Computed values

Calculations on triclinic Cu₈BaP₄ in P1̄, triclinic with PET-OMat-S (machine-learned potential) yield an atomic volume of 15.5 Å^3/atom. As measured, Cu8BaP4 (I4/m) has a volume of 15.49 Å³/atom (diffraction).